Simulation summary

| crystal | symmetry | functional | result | experimental value |
|---|---|---|---|---|
| Bi2NiTiO6 | Pc, no. 7 | r²SCAN | largest atomic moment 1.59 μB; magnetisation 0.00 T; lead of parallel spins over the best other order -64 meV per magnetic atom | - |
| Li2CaGe | P6_3/mmc, no. 194 | r²SCAN | theoretical band gap 0.00 eV | - |
| Rh6Sn4B | P-6m2, no. 187 | r²SCAN | volume 17.2 Å³ per atom | Rh6Sn4B (P63/mmc): volume = 16.88 Å³/atom (diffraction) |
| CaEr2O4 | Fd-3m, no. 227 | r²SCAN | density 6.80 g/cm³; energy above competing phases 48 meV/atom | - |
| Ti2FeOs | Fm-3m, no. 225 | r²SCAN | formation energy -0.51 eV per atom | - |
| CrMoO4 | Pnc2 | r²SCAN | theoretical band gap 0.00 eV | - |
| AuTe2I | Pmma | r2SCAN+rVV10 | magnetic moment 0.00 μB per atom | - |
| orthorhombic LaTaO4 | - | GGA-PBE | formation energy -3.23 eV per atom | - |
| CdCo2O4 | Fd-3m | HSE06 | theoretical least direct gap 3.87 eV | - |
| CsCaAu3Bi2 | P-3m1, no. 164 | r2SCAN+rVV10 | volume 36.8 Å³ per atom | - |
| lead-zinc melilite (Pb2ZnSi2O7) | - | r²SCAN | theoretical least direct gap 3.41 eV | - |
| RbFeO4(CO)2 | P-42_1m, no. 113 | r²SCAN | volume 18.5 Å³ per atom | - |
| SmMgSn2 | P4/mmm | r²SCAN | volume 25.3 Å³ per atom | - |
| CsCrS2 | Immm, no. 71 | r2SCAN+rVV10 | formation energy -1.15 eV per atom | - |
| Sc2AlSi | Fm-3m, no. 225 | GGA-PBE | volume 18.7 Å³ per atom | - |
| CaIn2S4 | Imma, no. 74 | HSE06 | theoretical band gap 1.43 eV | CaIn2S4 (Fd-3m): band gap = 1.98 eV |